Calculated properties

formula	symmetry	case	theory	remark	result	lab value
trigonal ordered MoS1.75Se0.25	P3m1, #156	external pressure of 2 GPa	DFT-LDA	-	calculated smallest valence-to-conduction band gap at the same k-point 1.327 eV	-
ordered CdS0.5Se0.5	-	ultrathin sheet	hybrid DFT (HSE06)	-	calculated smallest valence-to-conduction band gap at the same k-point 2.761 eV	-
monoclinic TeSe5	C2, #5	(001) in-plane biaxial strain of +2.4%	PBE+D3(BJ)	-	direction-averaged hole mass mh (harmonic mean) 0.218 m_e; E_strain 1.937 meV per atom; half-trace of the in-plane stress tensor (compression negative) 0.672 GPa	-
FeCo2CSn	P4/mmm	+1.12% shear strain between [001] and [110]	DFT (PBE)	-	electronic density of states near the Fermi level (within about 0.2 eV) 0.682 states/eV per atom; spin polarization near the Fermi level 5.15 %; largest single-site spin moment (m_max) 1.302 μB; E_strain 0.345 meV per atom; τ 0.786 GPa	-
tetragonal ordered Cd0.5Zn0.5O	P-4m2, #115	-	SevenNet-l3i5 (machine-learned potential)	-	heat of formation -1.2 eV/atom	-
trigonal TiCl3	P-31m, #162	-	rev-vdW-DF2	-	average volume per atom 22 Å3/atom	TiCl3 (R-3): volume = 24.04 Å³/atom (diffraction)
tetragonal Cs2LiGaI6	P4/mmm, #123	-	WC	-	electronic density of states near the Fermi level (within about 0.2 eV) 0.304 states/eV per atom	-
cubic Cs2PbSnBr6	Fm-3m, #225	+0.8% strain applied along the [001] axis	DFT (PBEsol)	doubtful: the result may have an error that comes from the set-up or the analysis	effective mass of electrons 0.15 m_e	-
triclinic ordered Hf0.25Zr0.75S2	P1, #1	-	HSE06@PBE	-	calculated energy band gap 1.7 eV	-
α-Pt2Si	-	(001) in-plane biaxial strain of -0.5%	PET-OMAD-S (machine-learned potential)	without LO-TO splitting	top zone-centre optical mode 331 cm^-1	-
trigonal Ag3Bi2SbTe6	P-3m1, #164	-	DFT (PBE)	-	heat of formation -0.1 eV/atom	-
rhombohedral ordered Sn0.2Ge0.4Si0.4	R3m, #160	external pressure of 1 GPa	DFT (PBE)	-	unit-cell parameter a 4.098 Å; unit-cell edge length c 50.21 Å; mass density 4.367 g/cc; mean nearest-neighbour distance 2.454 Å	-
In7GaTe4Se4	Pm	+2% uniaxial strain along [100]	rev-vdW-DF2	-	average volume per atom 33 Å3/atom	-
NiAs-type TiSb	P63/mmc	+3% uniaxial strain along [0001], other dimensions held	AM05	-	electronic density of states near the Fermi level (within about 0.2 eV) 0.967 states/eV per atom; mean Fermi velocity ⟨vF⟩ 2.492 10⁵ m/s	-
tetragonal ordered Hf0.5Ti0.5O2	P-421m, #113	-	HSE06+D3(BJ)	-	calculated energy band gap 4.0 eV	Hf0.5Ti0.5O2 (orthorhombic, Pbcn): optical gap = 3.42 eV (film, annealed, indirect allowed transition, XPS Hf:Ti 0.38:0.62, optical absorption)
Cd3S2Se	P2/m	-	DFT (PBE)	-	calculated energy band gap 0.0 eV	-
orthorhombic BaHgFeAs2	F222, #22	-	DFT (r2SCAN)	-	largest single-site spin moment (m_max) 3.181 μB	-
rhombohedral ordered Ga0.2Al0.8P	R3m, #160	(0001) in-plane biaxial strain of +1%	DFT (PBE)	-	calculated energy band gap 1.6 eV	-
orthorhombic MnFe2CoNi8	Pmm2, #25	+2.4% strain along the [010] axis, no transverse cell relaxation	DFT (PBE)	-	total magnetic moment per atom 1.3 μB/atom	-
CuAlCl4	P-42c	+1.5% shear strain between [001] and [110]	DFT (r2SCAN)	-	direction-averaged hole mass mh (harmonic mean) 2.812 m_e	-
h-BN	P63/mmc, #194	+1% strain applied along the [1-100] axis	rev-vdW-DF2	without LO-TO splitting	top zone-centre optical mode 1332 cm^-1	unstrained BN (hexagonal, AA' stacking, P63/mmc): highest zone-centre phonon = 1367 cm⁻¹ (infrared spectroscopy)
rhombohedral Bi	R-3m, #166	external pressure of 1.5 GPa	DFT (PBE)	-	lowest Γ-point phonon frequency excluding acoustic modes (imaginary reported as negative) 68.69 cm^-1	-
AgCuAl4	Cmmm	-	PET-OMat-S (machine-learned potential)	-	lowest Γ-point phonon frequency excluding acoustic modes (imaginary reported as negative) 56.82 cm^-1	-
trigonal NbSn4S8Se2	P3m1, #156	-	PET-MAD-S 1.6 (machine-learned potential)	doubtful: it includes the strain energy of another functional's geometry	heat of formation -0.6 eV/atom	-
Ti2NbPt	Fm-3m	-	DFT (PBEsol)	-	bulk modulus 188 GPa	-
orthorhombic Eu3GeSi	Cmmm, #65	-	PBE+U	-	heat of formation -0.5 eV/atom	-
rhombohedral Mo2PSe2	R-3m, #166	in the Mo2PTe2 lattice	vdW-DF-cx	-	electronic density of states near the Fermi level (within about 0.2 eV) 0.876 states/eV per atom; spin polarization near the Fermi level 22.43 %; largest single-site spin moment (m_max) 0.161 μB	-
PbGe2C	P3m1	-	vdW-DF	-	heat of formation 0.5 eV/atom	-
monoclinic TiSi2O6	C2, #5	(001) in-plane biaxial strain of -1.5%	r2SCAN+D3(BJ)	-	average volume per atom 13 Å3/atom	-
orthorhombic WVC	Pna21, #33	-	DFT (PBEsol)	doubtful: it includes the strain energy of another functional's geometry	heat of formation -0.4 eV/atom	-
rhombohedral Ga5P2As2Sb	R3m, #160	-	SevenNet-0 (machine-learned potential)	-	arithmetic mean of the Voigt and Reuss shear moduli 24.79 GPa; Young's modulus (Voigt–Reuss–Hill average) 65.12 GPa; c11 91.92 GPa; c12 40.87 GPa; c13 37.45 GPa; c33 108.2 GPa	-
stannite-type Cu2MnSnSe4	-	-	DFT (PBEsol)	-	unit-cell parameter a 5.699 Å; unit-cell edge length c 11.29 Å; mass density 5.586 g/cc; mean nearest-neighbour distance 2.426 Å	a = 5.744, c = 11.423 Å (stannite, 300 K), density = 5.42 g/cm³ (tetragonal, X-ray density)